Calculated properties

r²SCAN+D3(BJ) run on Nb₃TeCl₇ [#156] finished: formation energy = -1.49 eV per atom
r²SCAN+rVV10 run on InAlS₂ [#46] finished: formation energy = -0.99 eV per atom
HSE12s run on Co₃Pd₂Pt₃ [#156] finished: density of states within about 0.2 eV of the Fermi level = 0.482 states/eV per atom, spin polarisation near the Fermi level = -45.70 %, largest spin moment on one atom = 2.555 μB
PBEsol0 run on In₂Ga₂B₄AsP₇ [#1], P1 atomic arrangement with 17% mixed pairs (remark: doubtful: a label or description may not fit the structure that was computed) finished: calculated smallest direct gap = 1.609 eV
r²SCAN+D3(BJ) run on C8H6N2O2Se4 [P-1] finished: calculated band gap = 0.84 eV
WC run on La₃B₂C₂N₂ [#12], ε_biax = +1% in the (100) plane, all other strains zero finished: density of states within about 0.2 eV of the Fermi level = 0.230 states/eV per atom
MS-PBEl run on C14 TaCo₂, +1.2% isotropic strain within the (101̄0) plane finished: density of states within about 0.4 eV of the Fermi level = 1.318 states/eV per atom
HSE12 run on Sn₂SeTe, two-dimensional structure, strained -1.2% along both in-plane axes finished: electron affinity = 3.37 eV
HSE06+D3(BJ) run on SbB₂NAs₂ [#44], external pressure of 2 GPa finished: calculated band gap = 0.00 eV
r²SCAN+rVV10 run on beta-SnSe [Cmcm], -1% uniaxial strain along [001] finished: energy relative to the unstrained cell = 0.519 meV/atom, uniaxial stress, positive in tension = -0.616 GPa
r²SCAN run on CaAg₆Ga₂ [#123] finished: density = 8.070 g/cm³, mean distance to the nearest neighbour = 2.722 Å, lattice constant a = 4.196 Å, lattice constant c = 9.664 Å, mean distance from the Ga site to its 5 nearest neighbours = 2.595 Å
WC run on TaP (tantalum phosphide) [#109] finished: calculated band gap = 0.00 eV [experimental value: band gap 0 eV (metallic, no gap)]
HSE run on BeTiIrGa [F-43m] finished: calculated smallest direct gap = 1.338 eV, hole mass (harmonic mean over directions) = 0.467 m_e
EAM (force field) run on Fe₅PdNi₆ [#65], -4.5% [100] uniaxial strain finished: energy relative to the unstrained cell = 2.940 meV/atom, uniaxial stress, positive in tension = -1.153 GPa
GGA-PBEsol run on LaYAg₃Zn [#8], -1% isotropic strain within the (100) plane finished: density of states within about 0.2 eV of the Fermi level = 0.648 states/eV per atom, energy relative to the unstrained cell = 1.244 meV/atom, mean in-plane stress, positive in tension = -0.874 GPa
DFT-LDA run on RuMo₅Cu₂ [#187] finished: calculated band gap = 0.00 eV
TASK run on C₈H₁₀Sb₂ [#14] (remark: doubtful: the gap is so narrow that the bands may be inverted) finished: hole mass (harmonic mean over directions) = 0.776 m_e
GGA-PBEsol run on BaZnPb₂ [#139] finished: elastic constant C33 = 53.56 GPa, elastic constant C44 = 21.41 GPa, Poisson's ratio (Hill average) = 0.297, longitudinal speed of sound in a polycrystal = 2.662 km/s, transverse speed of sound in a polycrystal = 1.429 km/s, elastic Debye temperature = 155.3 K
r²SCAN run on CsY₅S₈ [#12] finished: mean electron effective mass = 0.66 electron masses
GGA-PBEsol run on Hf₂WTiO₈ [#21] finished: formation energy = -3.00 eV per atom
GGA-PBEsol run on chalcopyrite zinc silicon arsenide, -1.2% isotropic strain within the (110) plane finished: volume = 21.0 Å³ per atom
MACE-MPA-0 (machine-learned potential) run on HfNb5CrN7 [I4mm] finished: shear modulus (Hill average) = 70.31 GPa, Young's modulus (Hill average) = 194.4 GPa, elastic constant C11 = 399.5 GPa, elastic constant C12 = 276.5 GPa, elastic constant C13 = 173.3 GPa, elastic constant C33 = 445.0 GPa
GGA-PBEsol run on Mn3Ge [Pm-3m], spins 120° order finished: volume = 12.1 Å³ per atom
SCAN run on ZrNb₂MoS₈ [#156] finished: calculated band gap = 0.00 eV
GGA-PBEsol run on Cs₂LiRuC₆N₆ [#225] finished: lattice constant a = 10.67 Å, density = 2.900 g/cm³, mean distance to the nearest neighbour = 1.618 Å
MN15-L run on Au₉In₃Bi₂Sb [#146], external pressure of 2 GPa finished: density of states within about 0.4 eV of the Fermi level = 0.322 states/eV per atom
SevenNet-l3i5 (machine-learned potential) run on W₂Mo₅ [#139] finished: volume = 16.0 Å³ per atom
LDA+U run on NbVCl₆ [#225] finished: volume = 27.3 Å³ per atom
GGA-PBEsol run on AuBiOS [Cmme] finished: formation energy = -0.68 eV per atom
GGA-PBEsol run on CuAg₃Si₂Se₆ [#1], external pressure of 2 GPa finished: longest distance from Si to its first shell of neighbours = 2.413 Å, change in volume = -5.405 %
GGA-PBEsol run on TiCo₆Ge₆ [#191], -3% strain along the [112̄0] axis, no transverse cell relaxation finished: energy relative to the unstrained cell = 12.61 meV/atom, uniaxial stress, positive in tension = -10.98 GPa
r²SCAN+D3(BJ) run on Hg₂SO₄ (mercury(I) sulfate) [#13], -2.4% strain along the [010] axis, no transverse cell relaxation finished: mean distance to the nearest neighbour = 1.687 Å, shortest distance from S to its first shell of neighbours = 1.457 Å, longest distance from S to its first shell of neighbours = 1.504 Å